First-principles data

DFT (PBE) predicts that sinoite (Si2N2O) (under uniaxial strain of +3% in the [010] direction) has a calculated band gap Eg of 4.83 eV. DFT (PBEsol) predicts that SnTiO3 [Amm2] has a calculated band gap Eg of 1.18 eV. Experiment gives SnTiO3 (R-3) a band gap of 1.82 eV (powder, diffuse reflectance).